DFT results

In experiments on MnCrF5 (C2/c), the volume is 13.26 Å³/atom (diffraction). We ran r²SCAN+U on MnCrF₅ (manganese chromium fluoride) [C2/c, no. 15] and found that its volume is 12.9 Å³/atom.

We ran r2SCAN meta-GGA on Sr₂Rh₃Sb (strontium rhodium antimonide) [R3̄m, no. 166] and found that its volume is 20.4 Å³/atom.

We ran r²SCAN+rVV10 on CuSi₂P₃ [Cc, no. 9] and found that its volume is 17.7 Å³/atom.

When Cu₂Se₃ (copper selenide) [Fdd2, no. 43] is calculated with r²SCAN+rVV10, the volume is 20.3 Å³/atom.

When Sn₅Se₇ (tin selenide) [C2/m, no. 12] is calculated with r2SCAN meta-GGA, the volume is 27.6 Å³/atom.

We ran r2SCAN meta-GGA on Ti2VO5 [C2/c] and found that its volume is 10.6 Å³/atom.

Experiment gives ZnO (P63mc) a volume of 11.90 Å³/atom (293 K, diffraction). We ran r²SCAN+rVV10 on ZnO [F-43m] and found that its volume is 11.7 Å³/atom.

When intermetallic Ta₃FeRu₂ [Cmmm, no. 65] is calculated with r2SCAN meta-GGA, the volume is 15.4 Å³/atom.